We ran DFT (r2SCAN) on lanthanum aluminum oxide (space group P2₁/m, monoclinic) and found that its E_f is -3.52 eV/atom. Measurements on LaAlO3 (perovskite, R-3c) find a formation enthalpy of -3.7345 eV/atom (298 K). When B₂SeS₂ (space group I-4, tetragonal) is calculated with r2SCAN+rVV10, the E_f is -0.40 eV/atom. We ran DFT (r2SCAN) on MoMn₃N₄ (space group P6₃/mmc, hexagonal) and found that its E_f is -0.61 eV/atom. When PtZnO₂ (space group Pbcm, orthorhombic) is calculated with DFT (r2SCAN), the E_f is -1.04 eV/atom. We ran DFT (r2SCAN) on Ti3CrC (space group C2/m) and found that its E_f is -0.32 eV/atom. We ran DFT (r2SCAN) on Au₂PtHfSr (space group P2₁/m, monoclinic) and found that its E_f is -0.90 eV/atom. We ran DFT (r2SCAN) on KCs₅AsI₃ (space group C2/m, monoclinic) and found that its E_f is -1.23 eV/atom. When Ta₆Hf₅Ba₄Li₂O₂₃ (space group P-3m1, trigonal) is calculated with DFT (r2SCAN), the E_f is -3.12 eV/atom. When Be3N2 (space group P63/mmc) is calculated with DFT (r2SCAN), the E_f is -1.19 eV/atom. When it is measured, the formation enthalpy is -136.5 kcal/mol (β, hexagonal, 298 K). When Bi2Sb2Se2S (space group R-3m) is calculated with r2SCAN+D4, the E_f is -0.31 eV/atom. We ran r2SCAN+U on VRhOF₄ (space group P-1, triclinic) and found that its E_f is -2.07 eV/atom. When CoNiIr3In2 (space group P63/mmc) is calculated with DFT (r2SCAN), the E_f is 0.10 eV/atom. We ran DFT (LDA) on NiFeY₃ (space group C2/m, monoclinic) and found that its E_f is -0.14 eV/atom. When SnFeSe₃ (space group P-1, triclinic) is calculated with r2SCAN+rVV10, the E_f is -0.41 eV/atom. We ran hybrid DFT (HSE06) on W₅O₂N₆ (space group P6₃mc, hexagonal) and found that its E_f is -0.79 eV/atom. When Ga₄Pt₇Co₂Li₃ (space group P4/nmm, tetragonal) is calculated with DFT-PBEsol, the E_f is -0.61 eV/atom. When V₂GaO₅ (space group C2/c, monoclinic) is calculated with r2SCAN+U, the E_f is -2.29 eV/atom. When W₉C (space group C2/m, monoclinic) is calculated with DFT (r2SCAN), the E_f is 0.04 eV/atom. When Cr₂SeSI₂ (space group P2₁/m, monoclinic) is calculated with r2SCAN+rVV10, the E_f is -0.80 eV/atom. When Al₁₁Ni₁₂Si (space group P3, trigonal) is calculated with DFT (r2SCAN), the E_f is -0.65 eV/atom. We ran DFT (r2SCAN) on Al₂Fe (space group Fd-3m, cubic) and found that its E_f is -0.18 eV/atom. Measurements on Al2Fe (P-1) find a formation enthalpy of -0.2814 eV/atom (298 K). When Os₈ZrB (space group P-31m, trigonal) is calculated with DFT (r2SCAN), the E_f is 0.06 eV/atom. When NiCu₃O₅ (space group P-1, triclinic) is calculated with r2SCAN+U, the E_f is -0.81 eV/atom. When Ti₃InN₃ (space group P4/mmm, tetragonal) (spin polarization neglected) is calculated with DFT (r2SCAN), the E_f is -1.46 eV/atom. When Sc₂Mg₂Te₅ (space group C2/m, monoclinic) is calculated with r2SCAN+rVV10, the E_f is -1.23 eV/atom. We ran r2SCAN+rVV10 on InAgAsO₅ (space group P-1, triclinic) and found that its E_f is -1.08 eV/atom. When bismuth trioxide (space group R3m, rhombohedral) is calculated with DFT (r2SCAN), the E_f is -0.96 eV/atom. In experiments on Bi2O3 (monoclinic, P21/c), the formation enthalpy is -574 kJ/mol (298 K). When Ag5AlS4 (space group Cc) is calculated with r2SCAN+rVV10, the E_f is -0.38 eV/atom. We ran DFT (r2SCAN) on TiAu₂Si (space group Cmcm, orthorhombic) and found that its E_f is -0.35 eV/atom. We ran DFT (r2SCAN) on Sn₂AlCu (space group I4/mmm, tetragonal) and found that its E_f is 0.09 eV/atom. We ran DFT (r2SCAN) on Ti₄PdN₃ (space group P6₃/mmc, hexagonal) and found that its E_f is -1.59 eV/atom. When Mn₂Nb (space group Fd-3m, cubic) is calculated with r2SCAN+rVV10, the E_f is -0.01 eV/atom. Measurements on Mn2Nb (C14 Laves, MgZn2-type, P63/mmc) find a formation enthalpy of -45.04 kJ/mol (298 K, drop isoperibolic calorimetry in Ni bath).